Computed values

compound; space group; system; method; remark; result; experiment
orthorhombic BeHgSe2Te2Zn2; Pmm2; -; HSE06; -; computed electronic band gap 1.19 eV; -
TiNbAlC; P-6m2; neutral Ti vacancy, 32-atom cell, from the pure elements; r2SCAN; -; ΔEf 5.02 eV; -
3R-molybdenum(IV) sulfide; -; free-standing 2D crystal, number of layers: 1; r²SCAN+rVV10; -; ionization potential 6.16 eV; MoS2 (2H monolayer, P63/mmc): ionisation energy 6.02 eV (monolayer, UPS)
trigonal CuSSeZn; P3m1; -; PBE; -; "a-axis length 3.813 Å; c 6.535 Å; theoretical density 4.843 g/cm³; mean nearest-neighbour (NN) spacing 2.334 Å; separation of the closest pair of atoms 2.299 Å"; -
monoclinic AgCrSe4Zr; P2/m; -; r2SCAN; -; largest local magnetic moment (spin contribution) 2.903 Bohr magnetons; -
ZrReSi; P31m; Hf substituting for Zr, 1 in 9; PBE; -; electronic DOS in a window of about ±0.4 eV centered on the Fermi energy 0.271 states/eV per atom; -
orthorhombic HfN4Ti5Zr2; Amm2; -; PBEsol; -; "theoretical density 6.811 g/cm³; mean nearest-neighbour (NN) spacing 2.106 Å; a-axis length 6.208 Å; unit-cell parameter b 6.945 Å; c 7.422 Å; mean interatomic distance between zirconium and its 3 nearest neighbouring atoms 2.208 Å"; -
monoclinic Si2TiZr; P21/m; -; LDA; -; electronic DOS in a window of about ±0.2 eV centered on the Fermi energy 0.297 states/eV per atom; -
orthorhombic AlIn5Sb6; Pmm2; neutral indium vacancy (site 2 of 3), 24-atom host supercell, chemical potentials taken from the elemental phases; PBEsol; doubtful; ΔEf 2.23 eV; -
NiAs-type CuSn; P63/mmc; neutral tin vacancy, 32-atom supercell; r2SCAN; -; electronic DOS in a window of about ±0.4 eV centered on the Fermi energy 0.302 states/eV per atom; -
rhombohedral SSe7W4; R3m; free-standing 2D crystal, number of layers: 1; PBE+D3(BJ); -; harmonic mean of the directional hole effective masses 0.448 m_0; -
(0 1 0) monoclinic Bi2Sb2Se3Te3 surface; Cm; t_film = 8.4 Å; WC; doubtful: it includes the strain energy of another functional's geometry; surface energy 0.32 J/m^2; -
(11-20) trigonal AsGa2N surface; P3m1; t_film = 3.6 Å; PBEsol; -; ionization potential 5.34 eV; -
(10-10) hexagonal zinc telluride surface; P63mc; t_film = 11.1 Å; PBEsol; -; ionization potential 5.16 eV; ZnTe (F-43m): ionisation energy 5.79 eV
(1 0 1) tetragonal In2Zn surface; I4/mcm; t_film = 8.6 Å; PBE; -; workfunction 3.93 eV; -
monoclinic Mo2Si10W3; C2/m; -; PBEsol; -; electronic DOS in a window of about ±0.4 eV centered on the Fermi energy 0.126 states/eV per atom; -
Bi4SSe3Te2; C2/m; sheet, 1 layer; PBE+D4; -; cleavage energy Ecl 0.38 J/m^2; -
tetragonal Al4CuPt; I422; indium dopant on an aluminum site, substitution level 1/16; LDA; -; substitution energy 0.60 eV; -
cinnabar (mercuric sulfide); -; chlorine dopant on a sulfur site, substitution level 1/12; PET-OMat-S+D3(BJ) (machine-learned potential); -; substitution energy -0.39 eV; -
tetragonal O2PbSn; P4/nmm; free-standing 2D crystal, thickness of 4 layers; revPBE+D3(BJ); -; cleavage energy Ecl 0.70 J/m^2; -
(0 1 0) orthorhombic N3TiVW surface; Amm2; t_film = 8.5 Å; PBE; -; electronic DOS in a window of about ±0.2 eV centered on the Fermi energy 0.543 states/eV per atom; -
NaHg; Cmcm; (001) surface, 5.4 Å film; PBE; -; electronic DOS in a window of about ±0.2 eV centered on the Fermi energy 0.419 states/eV per atom; -
1T-hafnium(IV) selenide; -; -; PBE+D3(BJ); -; volume 24.2 Å³ per atom; -
orthorhombic AsCu6SbSe8; Amm2; -; PBE; -; computed electronic band gap 0.00 eV; -
matlockite-type FISr; -; free-standing 2D crystal, number of layers: 1; SevenNet-0+D3(BJ) (machine-learned potential); -; lowest optical phonon frequency at Γ (imaginary shown as negative) 42.67 cm⁻¹; -
YAlSc8N10; Cmmm; -; PBEsol; -; formation enthalpy -1.92 eV atom⁻¹; -
tetragonal Cd4Se5Zn; I-4m2; -; r2SCAN; -; formation enthalpy -0.76 eV atom⁻¹; -
SbPO4; P21/m; sheet, 2 layers; r²SCAN+rVV10; -; conduction band minimum below the vacuum level 2.09 eV; -
monoclinic Te4TiZr; C2/m; -; LDA; -; volume 27.0 Å³ per atom; -
hexagonal C6Yb; P63/mmc; neutral carbon vacancy, supercell of 56 atoms, under carbon-rich conditions; PBEsol; doubtful; ΔEf 3.09 eV; -
Ge2SiN4; P21/m; Bi substituting for Ge (site 2 of 2), 1 in 8; PET-OMat-S (machine-learned potential); -; substitution energy 5.03 eV; -
orthorhombic GeSiW; Cmcm; tin dopant on a silicon site, substitution level 1/12; PBEsol; -; electronic DOS in a window of about ±0.4 eV centered on the Fermi energy 0.211 states/eV per atom; -